{"formula": "Rb3LiBe4As4", "sg": "P-3m1", "xc": "hybrid DFT (HSE06)", "computed least direct gap [eV]": 1.63}
{"formula": "LaYO3", "sg": "R3c", "xc": "hybrid DFT (HSE06)", "computed least direct gap [eV]": 5.95}
{"formula": "orthorhombic dysprosium triiodide", "sg": "#63", "xc": "hybrid DFT (HSE06)", "remark": "4f levels left out", "computed least direct gap [eV]": 2.68}
{"formula": "monoclinic V6Li3O13", "sg": "#8", "xc": "r2SCAN+U", "computed least direct gap [eV]": 0.41}
{"formula": "rock salt strontium monoxide", "sg": "#225", "xc": "hybrid DFT (HSE06)", "computed least direct gap [eV]": 4.89, "expt.": "smallest direct gap 5.79 eV (NaCl type, single crystal, 2 K, direct gap at X point)"}
{"formula": "tetragonal V2CrO4", "sg": "#141", "xc": "r2SCAN+U", "computed least direct gap [eV]": 0.73}
{"formula": "rhombohedral YTlSe2", "sg": "#166", "xc": "hybrid DFT (HSE06)", "computed least direct gap [eV]": 2.62, "density [g/cm³]": 6.42, "energy above competing phases [meV/atom]": -42, "expt.": "YTlSe2 (monoclinic): density 6.34 g/cm³ (X-ray)"}
{"formula": "rhombohedral NbLi6NaO6", "sg": "#166", "xc": "hybrid DFT (HSE06)", "computed least direct gap [eV]": 5.36}
{"formula": "TiO2", "sg": "C2/m", "xc": "hybrid DFT (HSE06)", "computed least direct gap [eV]": 4.18, "expt.": "TiO2 (anatase, I41/amd): smallest direct gap 3.5 eV"}
{"formula": "LiCu3TiS4", "sg": "P-43m", "xc": "hybrid DFT (HSE06)", "computed least direct gap [eV]": 3.03}
{"formula": "quartz (silicon(IV) oxide)", "sg": "#154", "xc": "r2SCAN+rVV10", "computed least direct gap [eV]": 6.87, "expt.": "SiO2 (P42/mnm): optical gap 8.75 eV (single crystal, 290 K, optical absorption threshold)"}
{"formula": "cubic Na3Sb", "sg": "Fm-3m", "xc": "hybrid DFT (HSE06)", "computed least direct gap [eV]": 1.09, "expt.": "Na3Sb (hexagonal, Na3As type, P63/mmc): band gap 1.1 eV (n-type)"}
{"formula": "orthorhombic AlLuCaO4", "sg": "#39", "xc": "DFT (r2SCAN)", "computed least direct gap [eV]": 5.12}
{"formula": "hexagonal BiK2Cs", "sg": "#186", "xc": "hybrid DFT (HSE06)", "computed least direct gap [eV]": 0.55}
{"formula": "monoclinic indium orthotantalate", "sg": "#15", "xc": "hybrid DFT (HSE06)", "computed least direct gap [eV]": 4.67}
{"formula": "triclinic Li8Sb2O9", "sg": "#2", "xc": "hybrid DFT (HSE06)", "computed least direct gap [eV]": 4.51}